First-principles data

Within band alignment in G0W0 (on r2SCAN's bands), a (010)-oriented monazite-type SrCrO4 surface is found to have an IP (G0W0, most stable surface) of 8.71 eV and an EA (G0W0) of 3.43 eV.
Within DFT (PBE), a (331)-oriented L21 Cu2ZrAl surface is found to have a surface energy γ of 1.77 J/m².
Within DFT (r2SCAN), Ca19CrS20 in No. 39 is found to have a ρ of 2.65 g/cm^3, a formation energy with respect to competing phases of 21 meV atom⁻¹ and an E_coh per atom of 4.92 eV/atom.
Within evGW0 from r2SCAN, ilmenite-type NaNbO3 in No. 148 is found to have a minimum vertical QP gap in eigenvalue-only self-consistent GW with fixed W (evGW0) of 6.66 eV. As measured, NaNbO3 (Pbcm) has a smallest direct gap of 4.45 eV (295 K, spectroscopic ellipsometry).
Within DFT (r2SCAN), Sm2NiSb4 in No. 115 is found to have a ρ of 7.78 g/cm^3, a formation energy with respect to competing phases of 18 meV atom⁻¹ and a total density of states (TDOS) at E_F of 0.45 per eV per atom.
Within r2SCAN+rVV10, ScH3 in Fm-3m is found to have a ρ of 3.00 g/cm^3, a formation energy with respect to competing phases of 109 meV atom⁻¹, an E_coh per atom of 3.33 eV/atom and a total density of states (TDOS) at E_F of 0.19 per eV per atom.
HfO2: polar orthorhombic HfO2 with 1 La, 1 O, 1 Y and 2 H added, and 2 Hf removed, in charge state −2, structure 358611 was studied in PBEsol, where its net change in energy since the start equals -0.61 eV.
a (101)-oriented Pt3Cd surface in No. 51 was studied in DFT (PBE), where its surface energy γ equals 1.34 J/m².
L12 ScIr3 in No. 221 was studied in DFT (r2SCAN), where its magnetic moment per atom equals 0.00 μB per atom.
InGaTeO6 in No. 149 was studied in DFT (r2SCAN), where its calculated band gap E_g equals 2.22 eV.
RbNaZnO2 in No. 15 was studied in DFT (r2SCAN), where its ρ equals 4.37 g/cm^3, its formation energy with respect to competing phases equals -24 meV atom⁻¹ and its E_coh per atom equals 3.30 eV/atom.
Within hybrid DFT (HSE06), Ba2TeF2 in No. 139 is found to have a calculated band gap E_g of 3.20 eV.